formula	symmetry	method	superconducting critical temperature Tc (isotropic Migdal–Eliashberg, r2SCAN) [K]	experiment
PbTh2	#139	isotropic Eliashberg theory in r²SCAN	0.0	-
CdCuLa	#189	isotropic Eliashberg theory in r²SCAN	2.8	-
CuNb4Ti	#129	isotropic Eliashberg theory in r²SCAN	12.3	-
C3PbSc6Tl2Y3	#12	isotropic Eliashberg theory in r²SCAN	0.0	-
Cu2NiPtSr4	#187	isotropic Eliashberg theory in r²SCAN	0.0	-
BaNb4O6	P4/mmm	isotropic Eliashberg theory in r²SCAN	0.0	-
CaCuSi	#187	isotropic Eliashberg theory in r²SCAN	0.1	-
B4Ir2Rh3Sr2	#69	isotropic Eliashberg theory in r²SCAN	10.6	-
Th2Tl	#140	isotropic Eliashberg theory in r²SCAN	0.3	-
ReZn	#187	isotropic Eliashberg theory in r²SCAN	3.7	-
half-Heusler RuSbZr	-	isotropic Eliashberg theory in r²SCAN	7.4	-
Li7Tl	#225	isotropic Eliashberg theory in r²SCAN	0.8	-
BaPtSi3	#107	isotropic Eliashberg theory in r²SCAN	2.2	superconducting temperature 2.25 K (on a polycrystal)
N2ScTi	#166	isotropic Eliashberg theory in r²SCAN	1.9	-
B4IrTc	#25	isotropic Eliashberg theory in r²SCAN	5.1	-
GeHSr	#63	isotropic Eliashberg theory in r²SCAN	1.6	-